DFT results

Formula & Symmetry & Case & Method & Remark & Result & measured \\
\hline
TlFe$_{2}$ & Cmmm & - & PBEsol & not the ground state & ΔH$_{f}$ 0.56 eV/atom & - \\
tantalum disulfide (TaS$_{2}$) & - & 2D sheet & PBEsol & - & lowest q = 0 optical phonon frequency ν$_{opt}$ (minus sign if imaginary) 227.2 cm^-1 & - \\
Mn$_{3}$CoFe$_{3}$ & Cm & - & PBEsol & doubtful & mass density 9.245 g/cm^3; average nearest-neighbour interatomic distance 2.400 angstrom; cell parameter a 7.664 angstrom; b-axis length 3.433 angstrom; length of lattice vector c 5.396 angstrom; lattice angle β of the conventional cell 98.10 ° & - \\
lead scandium niobate (Pb$_{2}$ScNbO$_{6}$) & P4/mmm & lattice fixed to that of Ca$_{2}$ScNbO$_{6}$ & revTPSS & - & calculated E$_{g}$^dir 1.246 eV & unstrained Pb2ScNbO6 (alloy, Pm-3m): band gap 3.2 eV (optical absorption edge) \\
ZnCdCa & Ima2 & biaxially strained by -3% in the (001) plane & PET-OMAD-S (machine-learned potential) & - & V/N 21.9 Å³/atom & - \\
La2MnAlO6 & P4/mmm & - & PBE & doubtful: it includes the strain energy of another functional's geometry & ΔH$_{f}$ -2.85 eV/atom & - \\
ZrGeO4 & P321 & at 0.5 GPa & r2SCAN & - & cell parameter a 5.360 angstrom; length of lattice vector c 10.22 angstrom; mass density 2.976 g/cm^3; average nearest-neighbour interatomic distance 1.826 angstrom; average distance from the Zr site to its 4 nearest neighbors 1.953 angstrom & - \\
ordered In$_{0.5}$Ga$_{0.5}$P & Pmn2$_{1}$ & [100] axis strained uniaxially by -2% & PBEsol & - & V/N 22.4 Å³/atom & - \\
TiZnPbS$_{4}$ & R3m & - & PBE+D3(BJ) & - & V/N 22.3 Å³/atom & - \\
ordered Hg$_{0.5}$Zn$_{0.5}$S & P6$_{3}$mc & - & LDA & - & V/N 21.5 Å³/atom & - \\
orthorhombic CsPbBr3 & Pnma & - & PBE & - & V/N 40.4 Å³/atom & volume 39.66 Å³/atom (293 K, diffraction) \\
TiWSi$_{2}$ & Pmc2$_{1}$ & biaxially strained by +2% in the (001) plane & PET-OMat-S (machine-learned potential) & - & strain energy 9.828 meV per atom; average in-plane stress (tensile positive) 5.484 GPa & - \\